Formula  Space group  Case  Method  Computed band gap Eg [eV]  experiment
cubic Ag2O  Pn-3m  (111) surface, 10.9 Å film  PBE+D3(BJ)  0.37  bulk Ag2O (Pn-3m): band gap = 1.2 eV (300 K)
3C-silicon carbide  F-43m  (110)-oriented surface, 6.2 Å film, hydrogen-capped  HSE06@PBE  3.45  bulk SiC (β, sphalerite, F-43m): band gap = 2.3 eV (298 K)
MnP-type platinum monogermanide  -  (100)-oriented surface, 8.7 Å film  PBE+rVV10L  0.00  bulk PtGe (Pnma): band gap = 0 eV (a metal, no gap)
orthorhombic CuSn4  Ccce  (110)-oriented surface, 5.6 Å film  PBE+D3  0.00  -
rhombohedral ordered InP0.2As0.8  R3m  (11-20)-oriented surface, 6.4 Å film  DFT-r2SCAN  0.78  -
Zr2WMoAl12  Pmmm  -  DFT-PBE  0.00  -
WSeTe  P-3m1  sheet, 2 layers  DFT (LDA)  0.82  -
niobium diselenide (NbSe2)  -  isolated sheet  rSCAN  0.00  -
silicon-II  -  (110)-oriented surface, 10.2 Å film  DFT (LDA)  0.00  bulk Si (phase not stated): band gap = 1.1 eV (indirect, bulk)
Na3As-type sodium antimonide  -  -  GW (G0W0 from PBE)  1.04  band gap = 1.1 eV (hexagonal, n-type photocathode)
diamond-cubic Ge  Fd-3m  (111) surface, 13.1 Å film, hydrogen-capped  DFT-r2SCAN  0.66  -
tetragonal Be3MnCoZn3  P-4m2  -  DFT (LDA)  0.00  -
β-gallium selenide  P6_3/mmc  isolated sheet, 1 layer  PBE0@PBE  3.59  GaSe (P63/mmc): band gap = 3.0 eV (film, doped, 2 layers, 77 K, scanning tunnelling spectroscopy)
HfSSe  Cm  -  HSE06@PBE  1.46  -
CsScF4  I-4m2  (100) surface, 12.2 Å film  DFT-PBEsol  5.47  -
wurtzite zinc sulfide  P6_3mc  (10-10)-oriented surface, 10.0 Å film  PBEsol+D3(BJ)  2.16  bulk ZnS (2H, P63mc): band gap = 3.91 eV (2 K, gap at Gamma)